Simulation summary

wurtzite ZnO in P6$_{3}$mc, no. 186, +1.5% uniaxial strain parallel to [0001]; PET-OMAD-S (machine-learned potential); volume 11.9 Å^3/atom; vs expt.: unstrained ZnO (P63mc): volume = 11.90 Å³/atom (293 K, diffraction)